Calculated properties

## monoclinic Ga3PAs2 (Cc, monoclinic)
GW (G₀W₀@PBE) results
computed VBM–CBM gap: 1.75 eV

## tetragonal Ti3Cu2Al2 (I4mm, tetragonal), -3% biaxial strain parallel to (001)
DFT-PBEsol results
volume per atom: 14.2 Å^3/atom

## trigonal CdSiCS (P3m1, trigonal), under uniaxial strain of -1.5% in the [0001] direction
DFT-PBE results
computed VBM–CBM gap: 0.82 eV

## Sb5As3 (R3m)
DFT-PBEsol results
computed VBM–CBM gap: 0.00 eV

## monoclinic ZnCd2Hg3S3Te3 (Cm, monoclinic), +0.5% biaxial strain parallel to (001)
PBE0 results
computed VBM–CBM gap: 0.82 eV

## orthorhombic Zr3SiO8 (Pmmm, orthorhombic)
DFT-r2SCAN results
volume per atom: 10.3 Å^3/atom

## rhombohedral Al2PBr (R3m, rhombohedral), lattice parameters set to Ga2PBr values
PBE+D3(BJ) results
computed E_g^dir: 1.000 eV

## tetragonal In3Al2Sb5 (I-4m2, tetragonal)
LAK results
volume per atom: 34.6 Å^3/atom

## orthorhombic Mo6BC3 (Amm2, orthorhombic)
PET-OMAD-S (machine-learned potential) results
remark: without LO-TO splitting
highest Γ-point phonon frequency: 575 cm-1

## tetragonal Cd2ZnS2Se (I-4m2, tetragonal), -0.5% biaxial strain parallel to (001)
Stillinger-Weber (force field) results
volume per atom: 23.7 Å^3/atom

## hexagonal HfN (P63mc, hexagonal)
revPBE results
density of states within about 0.2 eV of the Fermi energy: 0.718 states/eV per atom
average v_F: 4.074 10⁵ m/s

## wurtzite GaP (P63mc), +2.4% uniaxial strain along [11-20], other dimensions held
PW91 results
computed E_g^dir: 1.116 eV
experiment: GaP (P63mc): band gap = 2.19 eV (nanostructure, film, 10 K, photoluminescence excitation)

## tetragonal HfSn3O8 (I-42m, tetragonal), P = 2.5 GPa
DFT-r2SCAN results
volumetric change: -1.361 %

## cubic CsPbCl3 (Pm-3m)
DFT-r2SCAN results
cell parameter a: 5.676 angstrom
ρ: 4.055 g/cm^3
mean distance to the closest neighbouring atom: 3.073 angstrom
experiment: a = 5.605 Å (perovskite, high-temperature form, above 47 C), density = 4.168 g/cm³ (cubic perovskite, 323 K, X-ray)

## cubic ZrSc3N4 (Pm-3m, cubic)
PET-OMAD-S (machine-learned potential) results
volume per atom: 11.3 Å^3/atom

## monoclinic La2TaNbO8 (P2, monoclinic), under uniaxial strain of -0.5% in the [001] direction
DFT-PBEsol results
computed E_g^dir: 3.708 eV

## MgPbSe2 (P4mm), at 2 GPa
vdW-DF-cx results
remark: doubtful
density of states within about 0.2 eV of the Fermi energy: 0.034 states/eV per atom

## tetragonal MgSnSe2 (P4/mmm, tetragonal)
revPBE results
density of states within about 0.2 eV of the Fermi energy: 0.071 states/eV per atom

## monoclinic ScCu3Al2O6 (C2/m, monoclinic)
DFT-r2SCAN results
m_e*: 0.70 m_0

## trigonal AlB5N5P (P3m1, trigonal)
rVV10 results
density of states within about 0.4 eV of the Fermi energy: 0.160 states/eV per atom

## hexagonal PbSi (P63mc, hexagonal)
DFT-PBE results
total-energy difference E − E_I-4m2: -97.17 meV per atom

## hexagonal Cr6IrPd (P-6m2, hexagonal)
DFT-PBE results
ρ: 10.05 g/cm^3
mean distance to the closest neighbouring atom: 2.504 angstrom
cell parameter a: 5.312 angstrom
unit cell dimension c: 4.129 angstrom
mean Cr-site bond distance (CN = 12): 2.604 angstrom

## rhombohedral Pt6HgSn (R-3m, rhombohedral)
DFT-PBEsol results
ΔH_f: -0.09 eV/atom

## B1 AgBr, -1% biaxial strain parallel to (111)
PW91 results
m_e*: 0.19 m_0
experiment: unstrained AgBr (Fm-3m): electron mass = 0.287 m_e (polaron)

## orthorhombic Hf2Zr2CN3 (Imm2, orthorhombic), -2% biaxial strain parallel to (010)
DFT-PBEsol results
longest center-to-vertex distance in the C coordination polyhedron: 2.293 angstrom
strain along the (010) plane normal: 0.772 %

## Ruddlesden-Popper Sr2HfO4 (I4/mmm, tetragonal), P = 4 GPa
MACE-MPA-0 (machine-learned potential) results
volume per atom: 15.1 Å^3/atom

## cubic AlAs
PET-OMAD-S (machine-learned potential) results
volume per atom: 22.9 Å^3/atom
experiment: volume = 22.67 Å³/atom (diffraction)

## AlInN2 (Cm), -0.75% biaxial strain in the (001) plane
DFT-HSE06 results
computed VBM–CBM gap: 2.36 eV
experiment: Al0.5In0.5N (alloy, wurtzite, P63mc): optical gap = 2.56 eV (film, sputtered on sapphire, degenerate n-type 10^20-10^21 cm-3, Burstein-Moss shifted)

## GeSb2Te4, freestanding sheet
PW91 results
valence band maximum below the vacuum level: 5.06 eV

## trigonal Sn3SSe5 (P3m1, trigonal)
PBE+D3(BJ) results
ΔH_f: -0.40 eV/atom

## rhombohedral Mg2HfSiO6 (R3, rhombohedral), under uniaxial strain of +1.2% in the [0001] direction
HSE06@PBE results
computed E_g^dir: 6.677 eV

## orthorhombic ZrMo3S8 (Pmm2, orthorhombic), +2.4% biaxial strain parallel to (010)
PBE+D3(BJ) results
remark: doubtful: the average over energy may be far from the value at the Fermi level itself, and can even change the other way
density of states within about 0.4 eV of the Fermi energy: 0.312 states/eV per atom